Calculated properties

We ran GGA-PBEsol on zinc-blende ZnTe (on the r2SCAN+rVV10 structure) (remark: on the structure from r²SCAN+rVV10) and found that its electronic permittivity is 9.10. In the lab, it shows an electronic permittivity of 7.28 (sphalerite).

When Heusler Pd2HfAl [No. 225] is calculated with PBE+D3, the energy of formation is -0.8 eV/atom.

When Co2FeSi [No. 225] is calculated with r²SCAN0, the net moment is 1.5 μB/atom. As measured, it has a saturation moment per atom of 1.492 μB (L2_1 Heusler, 5 K, SQUID magnetometry).

When Ba4Au3Ge20 [Pm-3n] is calculated with HSE06+D3 (remark: perhaps far from converged in the k-mesh), the Debye temperature is 249 K. Experiment gives it a Debye temperature of 235 K (type-I clathrate, diffraction, single-crystal XRD ADPs).

When HfRh3 [No. 221] is calculated with rVV10, the lattice constant a is 3.976 Å. When it is measured, a = 3.912 Å (experimental value quoted from earlier work).

When Mn3Ta2O8 [No. 88] is calculated with revPBE, the energy of formation is -2.1 eV/atom.

We ran r²SCAN on Ta5Ge3 [No. 140] and found that its volume is 16 Å³/atom.

When Ga4SnSe7 [No. 7] is calculated with BEEF-vdW, the lattice constant a is 7.782 Å, the lattice constant b is 6.871 Å, the lattice constant c is 13.417 Å and the cell angle β is 106.18 degrees. Measurements on it find a = 7.577, b = 6.666, c = 13.023 Å (293 K, X-ray diffraction, on the paper's own axes).

We ran B3LYP on LuCoC2 [No. 38] and found that its spin moment of Co is 0.00 μB.

When iron orthogermanate [No. 227] is calculated with HSE, the calculated band gap is 2.1 eV. Experimentally, it has an optical gap of 2.3 eV (spinel, single crystal, approximate, optical absorption edge).

We ran RPBE on CsErZnSe3 [No. 63] and found that its lattice constant a is 4.225 Å, its lattice constant b is 16.796 Å and its lattice constant c is 11.109 Å. Measurements on it find a = 4.117, b = 15.816, c = 10.857 Å (153 K, diffraction, on the paper's own axes).

When Ba3Er2P4S16 [Pbcn] is calculated with r²SCAN+D3, the volume is 24 Å³/atom. When it is measured, the volume is 24.56 Å³/atom (293 K, diffraction).

We ran RPBE on zinc-blende mercuric selenide [No. 216] (remark: without LO-TO splitting) and found that its top optical phonon is 98 cm-1. In the lab, it shows a highest zone-centre phonon of 133 cm⁻¹ (90 K, Raman scattering).

When Cr5Ge3 [No. 140] is calculated with B3LYP, the spin moment of Cr is 3.54 μB.

We ran PBE+D3 on rock-salt YbS [Fm-3m] (remark: the same as its TO mode, since it is a metal in this method) and found that its LO phonon at Γ is 239 cm⁻¹. In experiments on YbS (Fm-3m), the zone-centre LO phonon is 276 cm⁻¹ (77 K, IR).

When PdPb2 [No. 140] is calculated with optB86b-vdW, the longitudinal speed of sound is 2.86 km/s, the transverse speed of sound is 1.27 km/s and the Debye temperature is 148 K. Experimentally, it has a Debye temperature of 152 K (calorimetric, low-temperature specific heat).

We ran r²SCAN+rVV10 on Fe4O5 [No. 63] and found that its isotropic shear modulus is 79.3 GPa, its isotropic Young's modulus is 212 GPa, its isotropic Poisson's ratio is 0.334, its elastic constant C11 is 345 GPa, its elastic constant C12 is 156 GPa and its elastic constant C13 is 138 GPa.

When CaMg2Bi2 [No. 164] is calculated with BEEF-vdW, the lattice constant a is 4.827 Å and the lattice constant c is 7.810 Å. Experimentally, CaMg2Bi2 (P-3m1) has a = 4.73, c = 7.68 Å (diffraction).

We ran PBE0 on beta-Bi2Mo2O9 and found that its volume is 15 Å³/atom. In experiments on it, the volume is 14.81 Å³/atom (diffraction).

When ferric oxychloride [No. 59] is calculated with r²SCAN, the lattice constant a is 3.325 Å, the lattice constant b is 3.742 Å and the lattice constant c is 8.178 Å. Experimentally, FeOCl (Pmmn) has a = 3.302, b = 3.78, c = 7.917 Å (diffraction, on the paper's own axes).

When calcite-type ferric borate [No. 167] is calculated with GGA-PBE, the calculated band gap is 0.8 eV.

We ran G0W0 and the Bethe-Salpeter equation, for the lowest exciton, which may be dark or indirect on K3Ta2AsSe11 [Cc] (on the r2SCAN+rVV10 structure) and found that its calculated optical gap is 1.90 eV.

We ran optB86b-vdW on orthorhombic copper cadmium germanium sulfide and found that its volume is 20 Å³/atom. In experiments on it, the volume is 19.85 Å³/atom (diffraction).

We ran DFT-LDA on Rh2FeSn [No. 139] and found that its spin moment of Rh is 0.34 μB and its spin moment of Fe is 2.92 μB.

When delta-molybdenum mononitride [No. 186] is calculated with vdW-DF-cx, the spin moment of Mo is 0.00 μB.

When W [Im-3m] is calculated with OFR2, the bulk modulus is 327 GPa. In experiments on W (Im-3m), the bulk modulus is 311.5 GPa (273 K, adiabatic, from single-crystal elastic constants).

When hcp hafnium is calculated with r²SCANh, the elastic constant C33 is 212 GPa, the elastic constant C44 is 70.9 GPa and the elastic constant C66 is 67.6 GPa. Measurements on Hf (P63/mmc) find a C33 of 203.5 GPa (hcp, single crystal, 73 K, contains 4.1 mass% Zr), a C44 of 55.7 GPa (hexagonal, single crystal, 293 K) and a C66 of 57.2 GPa (hcp, single crystal, 73 K, contains 4.1 mass% Zr).

When B1 sodium fluoride is calculated with HSE, the volume is 12 Å³/atom. As measured, it has a volume of 12.44 Å³/atom (303 K, diffraction).

When hcp titanium is calculated with revTPSS, the isotropic shear modulus is 52.3 GPa, the isotropic Young's modulus is 137 GPa, the isotropic Poisson's ratio is 0.311, the elastic constant C11 is 193 GPa, the elastic constant C12 is 88.0 GPa and the elastic constant C13 is 80.2 GPa. Measurements on Ti (P63/mmc) find a shear modulus of 44 GPa (hexagonal), a Young's modulus of 110 GPa (hcp), a Poisson's ratio of 0.32 (298 K), a C11 of 160 GPa (single crystal), a C12 of 92 GPa (hcp alpha, single crystal, ultrasonic) and a C13 of 68 GPa (hcp, 4 K).

When tin tetrafluoride [No. 139] is calculated with SCAN, the lattice constant a is 4.071 Å and the lattice constant c is 7.784 Å. When SnF4 (I4/mmm) is measured, a = 4.048, c = 7.93 Å (SnF4 type).

When bismuth telluride chloride [No. 186] is calculated with optB88-vdW, the lattice constant a is 4.294 Å and the lattice constant c is 12.610 Å. When BiTeCl (P63mc) is measured, a = 4.245, c = 12.399 Å (hexagonal layered low-pressure phase, single crystal, single-crystal XRD).

We ran vdW-DF3-opt2 on C15 cerium dialuminide and found that its elastic constant C33 is 160 GPa, its elastic constant C44 is 40.2 GPa and its elastic constant C66 is 40.2 GPa.